{"formula": "Ca4AsSeSCl", "sg": "I-4m2, no. 119", "case": "+1% uniaxial strain along [100], other dimensions held", "xc": "PBEsol", "remark": "doubtful", "mean electronic relative permittivity": 6.141, "long-wavelength refractive index (mean over directions)": 2.478}
{"formula": "Mg2Ba2P2O", "sg": "I4/mmm, no. 139", "xc": "PBEsol", "bulk modulus [GPa]": 46}
{"formula": "rock-salt HfN", "sg": "Fm-3m", "case": "-2.4% uniaxial strain along [111]", "experiment": "unstrained HfN (Fm-3m): volume = 11.53 Å³/atom (diffraction)", "xc": "PET-MAD-S 1.6 (machine-learned potential)", "volume [Å³ per atom]": 11.5}
{"formula": "Cd8S6SeTe", "sg": "R3m", "case": "+1% uniaxial strain along [0001]", "xc": "r2SCAN50", "calculated band gap [eV]": 2.75}
{"formula": "Al2GaN3", "sg": "I4/mmm, no. 139", "experiment": "Al2GaN3 (alloy, P63mc): refractive index = 2.174 (film, in the basal plane, prism coupling at 632.8 nm)", "xc": "HSE06+BSE", "binding energy of the lowest direct exciton [eV]": 0.314, "energy of the lowest bright exciton [eV]": 4.626, "refractive index at 589 nm with excitons": 2.370}
{"formula": "VNi2PO7", "sg": "Cm, no. 8", "xc": "HSE06", "net moment [μB per atom]": 0.36}
{"formula": "CaBaO2", "sg": "P63/mmc, no. 194", "xc": "HSE06", "bulk modulus [GPa]": 90}
{"formula": "MoRh3Zn2", "sg": "P4/mmm", "xc": "r2SCAN", "density of states within about 0.2 eV of the Fermi level [states/eV per atom]": 0.588, "Drude plasma energy (mean over directions) [eV]": 5.937, "Drude plasma energy (in the basal plane) [eV]": 6.492, "Drude plasma energy (along c) [eV]": 4.632, "resistivity times mean free path, ρλ (mean over directions) [10⁻¹⁶ Ω m²]": 8.470, "resistivity times mean free path, ρλ (in the basal plane) [10⁻¹⁶ Ω m²]": 7.054}